Sb<sub>2</sub>Te<sub>3</sub> [R-3m], isolated sheet, thickness 1 layer by PBE+D3 => E<sub>vac</sub> − E<sub>VBM</sub> 4.94 eV
tetradymite-type Sb2SeTe2 [R-3m], neutral Sb vacancy, 35-atom cell by DFT (LDA) => theoretical largest energy gap near the Fermi level 0.200 eV, theoretical gap between the highest occupied and lowest unoccupied levels 0.000 eV; vs measured: undoped Sb2SeTe2 (R-3m): band gap 0.34 eV (296 K, optical transmission)
(110)-oriented Al<sub>3</sub>TaTi<sub>2</sub> surface [Pmmm], 4.6 Å slab by optB86b-vdW => vacuum work function 4.66 eV
(110)-oriented NaCl-type BrTl surface, 9.3 Å slab by DFT-PBEsol => surface energy σ 0.15 J m-2
Hf3Zr3Si2O16 [F222] by MACE-MPA-0+D3(BJ) (machine-learned potential) => cell volume per atom 10.7 A^3/atom
(11-20)-oriented Cd<sub>2</sub>Se<sub>2</sub>SnTe surface [P3m1], 4.2 Å slab by DFT-PBE => theoretical band gap 2.01 eV
AlCu [R-3m], V<sub>Cu</sub><sup>0</sup> defect, Al-rich case, periodic cell with 32 atoms by DFT-PBEsol => formation energy 0.75 eV
ferruccite (BF<sub>4</sub>Na) [Cmcm], (001)-oriented surface, 6.9 Å slab by DFT (r2SCAN) => electron affinity (EA) 0.92 eV
ordered WSe<sub>1.5</sub>Te<sub>0.5</sub> [Pmc2<sub>1</sub>], isolated sheet, 2L by DFT (LDA) (remark: doubtful) => E<sub>vac</sub> − E<sub>VBM</sub> 5.42 eV
Hf2TaNbN4 [Pmm2] by DFT-PBEsol => unit-cell parameter a 3.028 Å, b lattice parameter 5.453 Å, cell length c 5.259 Å, density 13.14 g/cm³, mean nearest-neighbour (NN) spacing 2.206 Å, average distance from Ta to its 6 nearest neighbors 2.200 Å
(001)-oriented NbW surface [P2<sub>1</sub>/m], 21.2 Å slab by PET-MAD-S 1.6 (machine-learned potential) => surface energy σ 2.86 J m-2
Al<sub>2</sub>As<sub>3</sub>Ga [P3m1], V<sub>As</sub><sup>0</sup> defect (next to 3 Al and 1 Ga), 54-atom supercell under +1% (0001) biaxial strain ({111} of the parent cubic lattice), pure-element chemical potentials by DFT-PBEsol (remark: doubtful) => formation energy 3.74 eV
AsGa<sub>3</sub>PSb [P3m1], Se<sub>Sb</sub> defect, 1 out of 4 by DFT-PBEsol => unit-cell parameter a 4.061 Å, cell length c 9.906 Å, average of the 4 shortest interatomic distances from the doping site 2.563 Å, relative change in volume per atom -0.564 %
dolomite-type B<sub>2</sub>O<sub>6</sub>SnSr, Bi<sub>Sn</sub> defect, 1 out of 4 by HSE06@PBE => theoretical largest energy gap near the Fermi level 3.158 eV, theoretical gap between the highest occupied and lowest unoccupied levels 0.978 eV, net spin magnetization integrated over the cell 1 μ_B, largest local magnetic moment (spin contribution) 0.179 μ_B
STeW [R3m], isolated sheet, 4L by DFT (LDA) (remark: doubtful) => vacuum work function 5.93 eV
(11-20)-oriented AgAu surface [R-3m], 5.9 Å slab by DFT-PBE => mean nearest-neighbour (NN) spacing 2.818 Å, film thickness (nucleus to nucleus) 4.292 Å, separation of the closest pair of atoms 2.786 Å
9R-ZnS [R3m], (11-20) surface, 5.6 Å film by hybrid DFT (HSE06) => electron affinity (EA) 2.93 eV; vs measured: ZnS (phase not stated): electron affinity 3.9 eV (300 K)
Al3In [R-3m], Sn substituting for In, under -1.5% of biaxial strain in the (111) plane, 1 in 9 by DFT-PBE => electronic density of states near the Fermi level (within about 0.4 eV) 0.440 states/eV per atom
(10-10)-oriented hexagonal TeZn surface [P6<sub>3</sub>mc], 3.8 Å slab by DFT-PBE => mean nearest-neighbour (NN) spacing 2.600 Å, film thickness (nucleus to nucleus) 1.883 Å, separation of the closest pair of atoms 2.600 Å
Co<sub>2</sub>PdS<sub>4</sub> [Fd-3m] by PET-OMat-S (machine-learned potential) => formation energy from the elements -0.41 eV/atom
CoI2 [P-3m1], sheet, 2 layers by DFT (LDA) => electronic density of states near the Fermi level (within about 0.2 eV) 1.486 states/eV per atom, spin polarization around the Fermi energy 31.68 %, largest local magnetic moment (spin contribution) 1.112 μ_B
I<sub>2</sub>Pb [P6<sub>3</sub>mc], V<sub>I</sub><sup>0</sup> defect (site 1 of 4), Pb-rich case, periodic cell with 36 atoms by PBE+D3(BJ) => formation energy 1.34 eV
TaVW2O11 [R3m] by PBE+D3(BJ) => density 5.720 g/cm³, mean nearest-neighbour (NN) spacing 1.796 Å, unit-cell parameter a 5.567 Å, cell length c 25.16 Å, average distance from W to its 4 nearest neighbors 1.791 Å
SSe<sub>5</sub>Sn<sub>3</sub>, V<sub>Se</sub><sup>0</sup> defect (site 2 of 5) in a sheet, 27-atom supercell, elemental reference states by PET-OMat-S (machine-learned potential) => formation energy 1.33 eV